Calculated properties

r2SCAN predicts that AlLa2O6Sc (P4/mmm, #123) has a hole effective mass mh* harmonically averaged over directions of 0.767 mₑ.
PBE gives BSb (F-43m, #216) a hole effective mass mh* harmonically averaged over directions of 0.204 mₑ.
In experiments on GeTe (R3m), the hole mass is 0.3 m_e (2e+20 carriers per cm³, density-of-states). PBEsol gives alpha-GeTe (R3m, #160) (+1.6% (11-20) biaxial strain, out-of-plane dimension fixed) a hole effective mass mh* harmonically averaged over directions of 0.153 mₑ, a strain energy of 4.283 meV per atom and an average in-plane normal stress (+ tensile, − compressive) of 1.577 GPa.
SCAN predicts that Ca2GeO4 (Pbam, #55) has a hole effective mass mh* harmonically averaged over directions of 1.950 mₑ.
LDA predicts that Cd2HgF6 (C2/m) (remark: doubtful) has a hole effective mass mh* harmonically averaged over directions of 5.138 mₑ.
r²SCAN+rVV10 predicts that BrPSn (P3m1, #156) has a hole effective mass mh* harmonically averaged over directions of 0.610 mₑ.
PBEsol gives HfO2 (C2/m) (remark: doubtful) a hole effective mass mh* harmonically averaged over directions of 4.932 mₑ.
LDA gives AlGaN3Sc (P3m1, #156) a hole effective mass mh* harmonically averaged over directions of 0.671 mₑ.
LAK gives Al3BiLa2O9 (Cmmm, #65) (remark: doubtful) a hole effective mass mh* harmonically averaged over directions of 1.354 mₑ.
LDA gives BaPbHf2O6 (P4/mmm) (at 5 GPa) (remark: doubtful) a hole effective mass mh* harmonically averaged over directions of 1.443 mₑ.
PBE+rVV10L predicts that Pb2HfTiO6 (P4/mmm) has a hole effective mass mh* harmonically averaged over directions of 0.444 mₑ.
PBE gives HfTi3O8 (Pm) (+1% biaxial strain in the (001) plane) a hole effective mass mh* harmonically averaged over directions of 3.043 mₑ.
AM05 predicts that Ba2O6SnZr (P4/mmm, #123) (lattice fixed to that of Pb2ZrSnO6) has a hole effective mass mh* harmonically averaged over directions of 1.329 mₑ.
optB88-vdW predicts that Ruddlesden–Popper O7Sr3Ti2 has a hole effective mass mh* harmonically averaged over directions of 1.425 mₑ.
PBEsol+U predicts that Mg4Sb4SrYb (P2/m, #10) (remark: 4f levels left out) has a hole effective mass mh* harmonically averaged over directions of 0.194 mₑ.
PBEsol gives CdGeH2O4 (Pm, #6) ((001)-plane biaxial strain: -0.5%) a hole effective mass mh* harmonically averaged over directions of 1.493 mₑ.
In experiments on unstrained GeS (orthorhombic layered, Pnma), the hole mass is 2.44 m_e (along c, 77 K, ARPES). rev-vdW-DF2 gives orthorhombic GeS ((100)-plane biaxial strain: +3.6%) (remark: doubtful) a hole effective mass mh* harmonically averaged over directions of 0.586 mₑ.
GLLB-SC gives InAl3N4 (P3m1) (at 15 GPa) a hole effective mass mh* harmonically averaged over directions of 0.932 mₑ.
LDA gives GaN3Sc2 (P3m1, #156) (remark: doubtful) a hole effective mass mh* harmonically averaged over directions of 2.586 mₑ.
LDA predicts that AgAuO8Re2 (I-4, #82) (remark: doubtful) has a hole effective mass mh* harmonically averaged over directions of 2.196 mₑ.
GFN1-xTB (tight binding) predicts that ordered Zr0.25Ti0.75O2 (P-4m2, #115) ((110)-plane biaxial strain: -3.6%) has a hole effective mass mh* harmonically averaged over directions of 1.212 mₑ, a strain energy of 17.46 meV per atom and an average in-plane normal stress (+ tensile, − compressive) of -7.301 GPa.
PBEsol predicts that H2KO3PS (Cm, #8) ((100)-plane biaxial strain: +1%) (remark: doubtful) has a hole effective mass mh* harmonically averaged over directions of 7.523 mₑ.
r²SCAN+rVV10 predicts that SnO (Cmce) has a hole effective mass mh* harmonically averaged over directions of 0.714 mₑ.
rev-vdW-DF2 predicts that Li2NbO6Ta (R3, #146) (under 10 GPa pressure) has a hole effective mass mh* harmonically averaged over directions of 1.668 mₑ.
PBE gives cubic O3SrTi (+2.4% strain applied along the [110] axis) a hole effective mass mh* harmonically averaged over directions of 1.261 mₑ, a strain energy of 5.618 meV per atom and a uniaxial stress (tension positive) of 6.252 GPa.
r2SCAN predicts that ordered Na0.8Li0.2H (I4/mmm, #139) has a hole effective mass mh* harmonically averaged over directions of 0.851 mₑ, an arithmetic mean of the Voigt and Reuss shear moduli of 23.26 GPa, a VRH Young's modulus of 53.60 GPa, an elastic stiffness coefficient c11 of 58.14 GPa and an elastic stiffness coefficient c12 of 6.23 GPa.
LDA gives PtS4Sn (P2/m, #10) a hole effective mass mh* harmonically averaged over directions of 0.445 mₑ.
PBE gives Cs2PtBr6 (Fm-3m) (remark: doubtful) a hole effective mass mh* harmonically averaged over directions of 1.634 mₑ.
PBEsol gives Ge7Si6Sn (R3, #146) a hole effective mass mh* harmonically averaged over directions of 0.127 mₑ.
LDA predicts that InScO3 (P63/mmc) (on the lattice of InGaO3) (remark: doubtful) has a hole effective mass mh* harmonically averaged over directions of 1.287 mₑ.
PBE gives KLaO6Sn2 (Amm2, #38) ((010)-plane biaxial strain: -2%) a hole effective mass mh* harmonically averaged over directions of 1.792 mₑ and an average in-plane normal stress (+ tensile, − compressive) of -6.135 GPa.
r2SCAN predicts that MgTiO3 (R-3) (on the lattice of CdTiO3) (remark: doubtful) has a hole effective mass mh* harmonically averaged over directions of 2.562 mₑ.